* K2Se2O7 [C2]: DFT (r2SCAN) net magnetic moment μ 0.00 μB per atom
* ErFeZn2 [R3m]: DFT (r2SCAN) density 8.87 g/cm^3, energy relative to competing phases 97 meV atom⁻¹, N(EF) 0.64 per eV per atom
* K8Ru4Nb3SbO24 [Pm-3m]: DFT (r2SCAN) net magnetic moment μ 0.00 μB per atom
* HfTi4As3 [Pnma]: DFT (r2SCAN) density 7.47 g/cm^3, energy relative to competing phases 38 meV atom⁻¹, cohesive energy per atom 5.19 eV per atom, N(EF) 0.71 per eV per atom
* Ba3B2 [P4/mmm]: DFT (r2SCAN) calculated band gap 0.00 eV
* Pt3C [C2/m]: DFT (r2SCAN) net magnetic moment μ 0.00 μB per atom
* Fe9Co3Pt4 [Pm-3m]: DFT (r2SCAN) formation energy from the elements -0.18 eV per atom
* LiCuZnIn2Te5 [P1]: r2SCAN+rVV10 O2 mass uptake (step 1) 3.2 %
* PtAgC [P3m1]: DFT (r2SCAN) density 11.43 g/cm^3, energy relative to competing phases 773 meV atom⁻¹, cohesive energy per atom 4.67 eV per atom, N(EF) 0.37 per eV per atom
* Gd3Nb4O3 [P2_1/m]: DFT (r2SCAN) mean atomic volume 16.0 A^3/atom
* LiMgAlIrO6 [C2]: DFT (r2SCAN) net magnetic moment μ 0.00 μB per atom
* AlMoO3(PO4) [P2_1/c]: r2SCAN+rVV10 density 3.64 g/cm^3, energy relative to competing phases 26 meV atom⁻¹, cohesive energy per atom 5.87 eV per atom
* BeMoO4 [I-4]: hybrid DFT (HSE06) calculated direct band gap 5.70 eV
* Hg2MnF6 [P-1]: r2SCAN+U+rVV10 mean atomic volume 14.3 A^3/atom
* Li2BaCl4 [I422]: r2SCAN0 (remark: the crystal is unstable) voltage window width ΔV (vs. Li) 4.03 V
* TaVGe2 [P2_1/m]: DFT (r2SCAN) formation energy from the elements -0.11 eV per atom
* CuZr2N3 [P2_1/m]: DFT (r2SCAN) calculated direct band gap 1.29 eV
* Co2MnSi [P4/mmm]: DFT (r2SCAN) density 7.61 g/cm^3, energy relative to competing phases 77 meV atom⁻¹, cohesive energy per atom 4.75 eV per atom, N(EF) 0.31 per eV per atom
* LiRhS2 [Fd-3m]: r2SCANh calculated direct band gap 2.06 eV, density 4.58 g/cm^3, energy relative to competing phases 47 meV atom⁻¹
* Cs4AsS5 [C2/m]: DFT (r2SCAN) density 3.45 g/cm^3, energy relative to competing phases 25 meV atom⁻¹, cohesive energy per atom 3.10 eV per atom
* 1T-SnS2: the RPA on formation and cohesion (on r2SCAN's orbitals) (remark: from white Sn) E_f (RPA) -0.55 eV per atom; vs measured: formation enthalpy -150 kJ/mol (298 K, thermochemical tables)
* Cu2Mg2CdNiV4O16 [C2/m]: r2SCAN+U formation energy from the elements -2.07 eV per atom
* Cu3PSe2S2(110) surface [Pmn2_1]: r2SCAN+rVV10 surface energy σ 0.36 J m⁻²
* Zr3NbWMoB2N4 [Amm2]: DFT (r2SCAN) density 8.90 g/cm^3, energy relative to competing phases 50 meV atom⁻¹, cohesive energy per atom 7.04 eV per atom, N(EF) 0.29 per eV per atom